Within PBEsol, a (010)-oriented CoAgCu3 surface (space group Imm2, orthorhombic) (slab thickness = 5.4 Å) is found to have a mean nearest-neighbour (NN) spacing of 2.500 Å, an extent of the slab's atomic coordinates along the surface normal of 3.820 Å and a shortest interatomic contact of 2.457 Å.
A neutral Ba vacancy defect in BaMn2Sb2 (space group I4/mmm, tetragonal) (25-site supercell, all Δμ = 0 relative to the elemental phases) was studied in r2SCAN, where its defect formation enthalpy ΔH_f equals 3.95 eV.
The (001) surface of rock-salt HfC (space group Fm-3m) (13.8 Å film) was studied in PBE, where its electronic DOS in a window of about ±0.2 eV centered on the Fermi energy equals 0.144 states/eV per atom.
Within PBEsol, a (001)-oriented modified-fluorite RuO2 surface (slab thickness = 4.8 Å) is found to have a surface formation energy of 1.69 J/m2.
Within r2SCAN, Sn substituting for I in LiIO3 (space group P3) (1 in 6) is found to have a substitution energy E_sub of -0.19 eV.
Within PBE, Pt (space group Fm-3m) is found to have an average volume per atom of 15.6 Å3/atom. In the lab, it shows a volume of 15.09 Å³/atom (diffraction).
a (100)-oriented ZrO2 surface (space group P42/nmc, tetragonal) (slab thickness = 10.8 Å) was studied in LAK, where its computed minimum direct band gap equals 4.090 eV. Experimentally, ZrO2 (tetragonal, P42/nmc) has a smallest direct gap of 5.87 eV (film, nanostructure, 5 nm layers in Al2O3 nanolaminate, Al2O3 absorption subtracted, optical transmission and reflection).
Within PBEsol, Sn substituting for Si in ZnSiSb2 (space group R3m) (1 in 13) is found to have a substitution energy E_sub of -0.51 eV.
O substituting for N in delta′-NbN (space group P63/mmc, hexagonal) (1 in every 18 substituted) was studied in PBE, where its lattice parameter a equals 2.981 Å, its unit-cell edge length c equals 5.587 Å, its mean dopant-site bond length (CN = 6) equals 2.254 Å and its volume change per atom equals 0.283 %.
Within r2SCAN, an ultrathin sheet of HfTe2 (space group P-3m1, trigonal) (5-layer-thick film) is found to have an electron work function of 4.86 eV.
Within PBEsol, a (11-20)-oriented In2NP surface (space group P3m1, trigonal) (slab thickness = 3.8 Å) is found to have a CBM depth below vacuum of 3.80 eV.
a (110)-oriented α-Fe surface (slab thickness = 5.9 Å) was studied in RPBE (remark: doubtful: it includes the strain energy of another functional's geometry), where its surface formation energy equals 2.15 J/m2. In the lab, Fe (bcc, Im-3m) shows a mean surface energy of 2.1 J/m².
a (11-20)-oriented KO3Cl phase II surface (space group R3m, rhombohedral) (slab thickness = 11.4 Å) was studied in HSE06@PBE, where its VBM depth below vacuum equals 7.51 eV.
a (010)-oriented Nb2AsP surface (space group Pc, monoclinic) (slab thickness = 9.6 Å) was studied in WC, where its computed band-gap energy equals 0.00 eV.
Within PBE, a (110)-oriented rocksalt LiCl surface (slab thickness = 14.6 Å) is found to have a computed band-gap energy of 5.20 eV. When bulk LiCl (rock salt, Fm-3m) is measured, the band gap is 9.4 eV (mostly low-temperature values).
Within r2SCAN, MgTaNbO6 (space group P-421m) is found to have a computed minimum direct band gap of 2.871 eV.
Ti3MoN2 (space group Imm2) was studied in PET-OMat-S (machine-learned potential), where its Hill-averaged shear modulus G_H equals 77.46 GPa and its polycrystalline Young's modulus (Hill) equals 203.2 GPa.
A neutral Pd vacancy defect (site 1 of 3) in D023 Pd3Tl (supercell of 32 atoms) was studied in r²SCAN+D3(BJ)-ATM, where its electronic DOS in a window of about ±0.4 eV centered on the Fermi energy equals 0.383 states/eV per atom.
a (001)-oriented eta-AuSn4 surface (space group Ccce, orthorhombic) (slab thickness = 13.1 Å) was studied in PBEsol (remark: doubtful: it includes the strain energy of another functional's geometry), where its surface formation energy equals 0.63 J/m2.
a (100)-oriented CaMnFeAs2 surface (space group I-4m2, tetragonal) (slab thickness = 3.8 Å) was studied in LDA (remark: doubtful: it includes the strain energy of another functional's geometry), where its surface formation energy equals 1.43 J/m2.
Within PBEsol, a (101)-oriented CuO surface (space group P42/mmc, tetragonal) (slab thickness = 10.1 Å) is found to have a mean nearest-neighbour (NN) spacing of 1.873 Å, an extent of the slab's atomic coordinates along the surface normal of 8.601 Å and a shortest interatomic contact of 1.823 Å.
As substituting for S in Hf2ZrS2Se4 (space group Cm) (1 in 6) was studied in r²SCANh (remark: doubtful), where its computed largest eigenvalue gap in the neighborhood of the Fermi level equals 0.386 eV and its M_tot per cell equals 1 Bohr magnetons.
A neutral Mo vacancy defect (next to 3 P) in Mo4AlCP2 (space group P-3m1, trigonal) (supercell of 32 atoms) was studied in PBE, where its average outward displacement of the defect's nearest neighbors equals -0.154 Å and its maximum atomic displacement in the host lattice equals 0.188 Å.
Within r2SCAN, a neutral Fe antisite on the Sb site in half-Heusler TaFeSb (supercell of 24 atoms) is found to have an average outward displacement of the defect's nearest neighbors of -0.057 Å and a maximum atomic displacement in the host lattice of 0.057 Å.